DFT results

Formula & Space group & Case & experimental value & Method & Remark & Result \\
\hline
RuCoCuGa & P4mm & - & - & vdW-DF-cx & - & net moment 0.36 μB per atom \\
rhombohedral TaCoNiSi$_{3}$ & #160 & - & - & mBEEF & doubtful: it includes the strain energy of another functional's geometry & energy of formation -0.38 eV per atom \\
tetragonal HfFeIr$_{2}$Co$_{2}$AlGa & #115 & periodic 1/1 multilayer & - & MACE-MPA-0 (machine-learned potential) & - & energy of formation -0.51 eV per atom \\
trigonal NiSnSb$_{2}$ & #156 & - & - & DFT-r2SCAN & - & lattice constant a 4.145 Å; lattice constant c 7.565 Å; density 6.211 g/cm³; mean distance to the nearest neighbour 2.567 Å; mean distance from Sb to its nearest neighbour 2.487 Å \\
HfCrCu6 & P4/mmm & 1 + 1 superlattice & - & rMS-RPBEl & - & energy of formation 0.12 eV per atom \\
NaLiPbGeBr3Cl3 & R3 & 1 + 1 superlattice & - & rSCAN & - & mean electron mass 0.93 electron masses \\
tetragonal GeSi$_{3}$ & #122 & - & - & DFT-HSE06 & - & computed band gap 1.13 eV \\
tetragonal Mg$_{2}$STe & #122 & - & - & DFT-r2SCAN & - & energy of formation -1.33 eV per atom \\
trigonal Y$_{2}$CuAgO$_{4}$ & #164 & periodic 2/2 multilayer & - & DFT-r2SCAN & - & mean electron mass 1.19 electron masses \\
HfTiCo2B6 & C2/m, #12 & SL with (m, n) = (2, 2) & - & PET-OMat-S (machine-learned potential) & - & shear modulus (Hill average) 192.9 GPa; Young's modulus (Hill average) 462.5 GPa; Poisson's ratio (Hill average) 0.199; longitudinal speed of sound in a polycrystal 8.128 km/s; transverse speed of sound in a polycrystal 4.983 km/s; elastic Debye temperature 794.9 K \\
chalcopyrite MgSiP$_{2}$ & - & - & volume = 20.65 Å³/atom (diffraction) & SCAN+rVV10 & - & volume 20.6 Å³ per atom \\
Ba2Mg4CoPt & Amm2 & 1 + 1 superlattice & - & DFT-r2SCAN & doubtful: it includes the strain energy of another functional's geometry & energy of formation -0.22 eV per atom \\